Simulation summary

crystal, space group, expt., functional, result
gallium(II) sulfide, Pnnm, "GaS (P63/mmc): refractive index = 2.715 (at 633 nm); GaS (beta, hexagonal layered, P63/mmc): refractive index = 2.65 (single crystal, at 1000 nm, in the basal plane, 300 K, optical transmission and reflection)", r2SCAN shifted to the HSE06 gap, "refractive index na at 589 nm 2.65; n (E ∥ b, λ = 589 nm) 2.78; nc(589 nm) 2.62"
CsOsC3O3Cl3, P21/c, -, r2SCAN, average Bader volume of Cs 39.6 Å³; average Bader volume of Os 14.0 Å³; average Bader volume of C 9.6 Å³; average Bader volume of O 20.3 Å³; average Bader volume of Cl 33.7 Å³
C7H4Ag2O6S, P-1, -, r2SCAN+rVV10, ΔE_hull 236 meV atom⁻¹; cohesion energy 5.01 eV per atom; calculated density 3.30 g cm⁻³
Y2Ag3Si, Fmmm, -, r2SCAN, interband contribution to ε2 at 0.5 eV 77; interband contribution to ε2 at 0.75 eV 52; interband contribution to ε2 at 1 eV 38; interband contribution to ε2 at 1.25 eV 25; interband contribution to ε2 at 1.5 eV 22; interband contribution to ε2 at 2 eV 11
Gd2SbI2, P-3m1, -, r2SCAN+rVV10, dip position in the reflection spectrum 500 nm; reflectivity at the dip wavelength 16 %
Nb3O, R-3c, -, r2SCAN, R(450 nm) 54 %; R(550 nm) 56 %; R(633 nm) 58 %; R(650 nm) 57 %
TlScIn2Cl6, R-3, -, r2SCAN+rVV10, formation energy from the elements -1.65 eV per atom
Ge3Ir2Te3, R-3, -, r2SCAN shifted to the HSE06 gap, long-wavelength limit of the optical refractive index n∞ 3.85; electronic dielectric constant 14.8; RI at 589 nm 4.71; long-wavelength Δn 0.001; birefringence Δn at 589 nm 0.004; direct absorption edge (α = 1 μm⁻¹) 1.34 eV